Simulation summary

AuBO₂ (P3m1, trigonal) / r²SCAN (remark: without LO-TO splitting) / highest-frequency Γ mode without LO–TO splitting: 1511 cm-1
fcc Co / GGA-PBE / net spin moment: 1.60 μ_B/atom; vs measured: saturation moment per atom = 1.739 μB (fcc)
ZrTaN₂ (P6̄, hexagonal) / PET-OMAD-S (machine-learned potential) / shear modulus (VRH average): 151.9 GPa / Hill Young's modulus EH: 380.6 GPa / elastic stiffness c11: 425.3 GPa / elastic stiffness c12: 175.5 GPa / elastic stiffness c13: 140.3 GPa / elastic stiffness c33: 555.8 GPa
HfLi₅P₃ (C2/c, monoclinic), -2.4% biaxial strain in the (001) plane, other dimensions held / CHGNet 0.3.0+D3(BJ) (machine-learned potential) / total energy per atom referenced to zero strain: 8.174 meV atom⁻¹ / average in-plane stress (tensile positive): -3.325 GPa
β-tridymite SiO₂, +2.4% uniaxial strain along [11-20] / GGA-PBEsol / mean atomic volume: 17.5 Å³/atom; vs measured: unstrained SiO2 (P63/mmc): volume = 15.23 Å³/atom (diffraction)
Al₄NPSb₂ (R3m, rhombohedral), at 1 GPa / PET-OMat-S (machine-learned potential) / mean atomic volume: 21.9 Å³/atom
SnCdSb₂ (R3m, rhombohedral), -1.5% biaxial strain in the (0001) plane / GGA-PBEsol / cell parameter a: 4.553 Å / cell parameter along the c axis: 22.58 Å / ρ: 5.833 g/cm³ / ⟨dNN⟩: 2.768 Å / minimum first-shell coordination distance d_min of Sb: 2.713 Å / largest Sb–ligand distance in the first coordination shell: 2.893 Å
P (Cmce) / r2SCAN+D3(BJ) / density of electronic states g(E) within roughly 0.2 eV on either side of the Fermi level: 0.014 states/eV per atom
Ca₂OTe (R3̄m, rhombohedral) / HSE06@PBE / calculated min. direct gap: 1.308 eV
SnNiAg₂ (P4/nmm, tetragonal) / GGA-PBEsol / cell parameter a: 4.190 Å / cell parameter along the c axis: 7.347 Å / ρ: 10.12 g/cm³ / ⟨dNN⟩: 2.692 Å / minimum first-shell coordination distance d_min of Ag: 2.696 Å / largest Ag–ligand distance in the first coordination shell: 3.230 Å
SrAl2ZrO6 (I-42m), at 10 GPa / PBE0@PBE / calculated VBM–CBM gap: 5.44 eV
WAs₂ (I4/mmm, tetragonal) / SCAN / density of electronic states g(E) within roughly 0.2 eV on either side of the Fermi level: 0.558 states/eV per atom / Fermi-surface average of vF: 5.827 10⁵ m/s